Cs2Ca3(SO4)4 (P21/c): theory against experiment

Volume. Calculations give 16.15 Å³/atom with DFT-r2SCAN. Measurements give 16.04 Å³/atom (299 K, diffraction).